First-principles data

Calculations on C<sub>2</sub>Co<sub>3</sub>Mg<sub>2</sub>Ni<sub>3</sub> [P-4m2] with RPBE yield a theoretical energy gap of 0.00 eV.
Calculations on Hf<sub>2</sub>S<sub>4</sub>Se<sub>2</sub>Zr [P3m1] (-1% biaxial strain in the (0001) plane) with PBE0 yield a theoretical energy gap of 1.63 eV.
Calculations on H<sub>2</sub>Na<sub>2</sub>OS [Pm] with LDA yield a theoretical energy gap of 2.83 eV.
Calculations on α-PbO2-type O<sub>2</sub>Sn [Pbcn] with PBE yield a theoretical energy gap of 1.31 eV. In experiments on O2Sn (Pbcn), the band gap is 3.74 eV (film, optical transmission).
Calculations on MgNb<sub>2</sub>O<sub>9</sub>Sr<sub>3</sub> [P-3m1] (+1% uniaxial strain along [11-20], other dimensions held) with WC yield a theoretical energy gap of 2.63 eV.
With HSE03, we obtain for an ultrathin sheet of ordered W<sub>0.5</sub>Mo<sub>0.5</sub>Te<sub>2</sub> (+3% uniaxial strain along a shortest lattice vector) (remark: doubtful: the k-points may have missed a band edge, or a crossing of bands) a theoretical energy gap of 1.26 eV.
Calculations on S<sub>3</sub>Zr [P2<sub>1</sub>/m] with PBE+D3(BJ) yield a theoretical energy gap of 1.03 eV. As measured, it has a band gap of 2.0 eV (roughly, at an unstated temperature).
With PBE, we obtain for an ultrathin sheet of ordered W<sub>0.5</sub>Mo<sub>0.5</sub>Se<sub>2</sub> (+4.5% biaxial strain in its plane) a theoretical energy gap of 1.09 eV.